Simulation summary

| Crystal | Symmetry | Method | Result | observed |
|---|---|---|---|---|
| Sr₂AuIn | P2₁/m, monoclinic | DFT-r2SCAN | Sr 4d projected DOS at the Fermi level (states/eV per Sr atom) 0.51; Au 5d projected DOS at the Fermi level (states/eV per Au atom) 0.061; In 5s projected DOS at the Fermi level (states/eV per In atom) 0.030; In 5p projected DOS at the Fermi level (states/eV per In atom) 1.18 | - |
| 4H hexagonal perovskite BaCrO₃ | - | DFT-r2SCAN | Curie point 189 K; T_MFA 486 K; Weiss temperature θW 486 K; magnon band width 362 meV | - |
| GdYBr3 | C2/m | r²SCAN+rVV10 shifted to the HSE06 gap | principal refractive index at 589 nm (8° from a) 2.05; RI at 589 nm (close to the ab-plane normal) 2.87; refractive index nb at 589 nm 2.81 | - |
| ordered In₀.₅Ga₄.₅Sn | P4/mmm, tetragonal | DFT-r2SCAN | DOS at EF 0.36 per eV per atom | - |
| Ca₂CuSi₂ | C2/m, monoclinic | DFT-r2SCAN | worst-axis resistivity scaling figure of merit ρ0 × λ 53.2 ×10⁻¹⁶ Ω m² | - |
| Tm2Os3Ga10 | P4/mbm | DFT-r2SCAN | 400–700 nm absorption cross section per volume of a sphere in water in the small-particle limit 8.5 μm²/μm³; 700–1350 nm absorption cross section per volume of a sphere in water in the small-particle limit 4.0 μm²/μm³ | - |
| Pb3(AsO4)Br3 | R3m | r²SCAN+rVV10 | As 4p orbital occupancy per atom 1.2; normalized first moment of the occupied As 4p projected density of states about the VBM -4.86 eV; O 2p orbital occupancy per atom 4.9; normalized first moment of the occupied O 2p projected density of states about the VBM -2.71 eV; Br 4p orbital occupancy per atom 5.4; normalized first moment of the occupied Br 4p projected density of states about the VBM -1.23 eV | - |
| Ca3Ni2Ge2 | Pbcm | DFT-r2SCAN | worst-axis resistivity scaling figure of merit ρ0 × λ 147 ×10⁻¹⁶ Ω m² | - |
| Y₅Ir₄Au | P4/mmm, tetragonal | DFT-r2SCAN | D(EF) with spin-orbit interaction 0.32 per eV per atom | - |
| ordered W₀.₅Mo₀.₅Se₀.₅S₁.₅ | P3m1, trigonal | r²SCAN+rVV10 shifted to the HSE06 gap | static index of refraction (electronic only) 3.46; electronic part of the relative permittivity (εel) 12.0; real part of the complex refractive index at 589 nm 4.30; zero-frequency electronic birefringence Δn(0) 0.759; 589 nm birefringence 1.551; energy at which direct absorption first reaches 1 per micrometre 1.92 eV | - |
| Sc₄N₂S₃ | C2/m, monoclinic | r²SCAN shifted to the HSE06 gap | static index of refraction (electronic only) 2.56; electronic part of the relative permittivity (εel) 6.53; real part of the complex refractive index at 589 nm 2.73; zero-frequency electronic birefringence Δn(0) 0.051; 589 nm birefringence 0.071; energy at which direct absorption first reaches 1 per micrometre 3.04 eV | - |
| UO₂(IO₃)₂ | P2₁/c, monoclinic | DFT-r2SCAN | mean Bader effective charge QB of U 3.10 e; mean Bader effective charge QB of I 2.77 e; mean Bader effective charge QB of O -1.08 e | - |
| Ca₃Pd₇In₂ | R-3m, rhombohedral | DFT-r2SCAN | bare intraband plasma frequency ħω_p 3.47 eV; lowest principal unscreened plasma frequency 3.00 eV; lowest bulk plasmon energy 8.42 eV; plasmonic figure of merit −ε′/ε″ at 633 nm 0.37; solar absorptance αs (opaque) 37 %; light transmittance τv of a 10 nm layer 29 % | - |
| Pd₂Pt₅B₂ | P-1, triclinic | DFT-r2SCAN | shortest Pt–B bond length 2.01 Å; shortest Pd–B bond length 2.13 Å | - |
| BaGa₂Te₂Se₂ | Cccm, orthorhombic | r²SCAN+rVV10 | me* along c 0.25 mₑ; electron effective mass along a 0.35 mₑ; electron effective mass along [010] 0.49 mₑ | - |
| Bi₄Ta₃O₁₄ | C2/c, monoclinic | DFT-r2SCAN | Bi 6s orbital occupancy per atom 1.7; occupied Bi 6s band center relative to the Fermi level -8.16 eV; Bi 6p orbital occupancy per atom 1.2; occupied Bi 6p band center relative to the Fermi level -4.01 eV; Ta 5d orbital occupancy per atom 2.3; occupied Ta 5d band center relative to the Fermi level -4.15 eV | - |
| NH₄Zn(NH₃)PO₄ | P2₁/c, monoclinic | r²SCAN+rVV10 | N 2p orbital occupancy per atom 4.3; normalized first moment of the occupied N 2p projected density of states about the VBM -5.98 eV; H 1s orbital occupancy per atom 0.5; normalized first moment of the occupied H 1s projected density of states about the VBM -6.80 eV | - |
| BaPO₃F | P2₁/c, monoclinic | DFT-HSE06 | calculated minimum vertical gap between the valence and conduction bands 7.32 eV; calculated Eg (with SOC) 7.32 eV | - |
| RbSnSeS2 | P-1 | r²SCAN+rVV10 shifted to the HSE06 gap | static index of refraction (electronic only) 2.33; electronic part of the relative permittivity (εel) 5.41; real part of the complex refractive index at 589 nm 2.51; zero-frequency electronic birefringence Δn(0) 0.251; 589 nm birefringence 0.323; energy at which direct absorption first reaches 1 per micrometre 2.54 eV | - |
| KTlF₄ | P3₁, trigonal | DFT-r2SCAN | band-gap shift per unit pressure 55.5 meV/GPa; calculated band-gap deformation potential dE_g/d ln V -3.07 eV; calculated direct-gap volume deformation potential aV -3.28 eV; bulk modulus 55.2 GPa | - |
| Ba5Re3O15Cl | P63cm | DFT-r2SCAN | conduction-band effective mass parallel to the ab plane 35 mₑ; me* along c 29 mₑ | - |
| Li₃PdGa₃O₈ | R-3m, rhombohedral | DFT-HSE06 | calculated minimum vertical gap between the valence and conduction bands 4.16 eV; calculated Eg (with SOC) 3.63 eV | - |
| K₂NaIrO₆ | Fm-3m, cubic | DFT-r2SCAN | average electron effective mass 1.20 mₑ | - |
| CoS₂ | C2/m, monoclinic | DFT-r2SCAN | Drude plasma energy ħΩ_p 1.78 eV; Fermi velocity vF (rms) 2.96 ×10⁵ m/s; product of resistivity and mean free path 49.4 ×10⁻¹⁶ Ω m²; plasma frequency along the direction where it is lowest 0.84 eV; maximum Drude plasma frequency 2.57 eV; resistivity–mean free path product along the best axis 24.3 ×10⁻¹⁶ Ω m² | - |
| V₂CuSb₃ | P-4m2, tetragonal | DFT-r2SCAN | 400–700 nm absorption cross section per volume of a sphere in water in the small-particle limit 8.3 μm²/μm³; 700–1350 nm absorption cross section per volume of a sphere in water in the small-particle limit 3.4 μm²/μm³ | - |
| AcScZn₂Al₂ | P-3m1, trigonal | DFT-r2SCAN | interband part of Im ε(ω) at a photon energy of 3 eV 15; interband part of Im ε(ω) at a photon energy of 5 eV 7.7 | - |
| AgCrF₄ | Pmna, orthorhombic | r²SCAN+U | average Bader volume per Ag atom 20.3 Å³; average Bader volume per Cr atom 7.5 Å³; average Bader volume per F atom 12.8 Å³ | - |
| Cu3Mn4ThO12 | Im-3 | r²SCAN+U | average volume per atom 10.0 Å³/atom | volume = 9.96 Å³/atom (diffraction) |
| CoGaAlO₄ | P4₁22, tetragonal | r²SCAN+U | formation energy -2.33 eV per atom | - |
| HfNiAl₃ | Pnma, orthorhombic | DFT-r2SCAN | average volume per atom 15.6 Å³/atom | - |
| PdCu₇ | Fm-3m, cubic | DFT-r2SCAN | B0 166 GPa | - |
| V2MoFe | P4/mmm | DFT-r2SCAN | formation energy -0.08 eV per atom | - |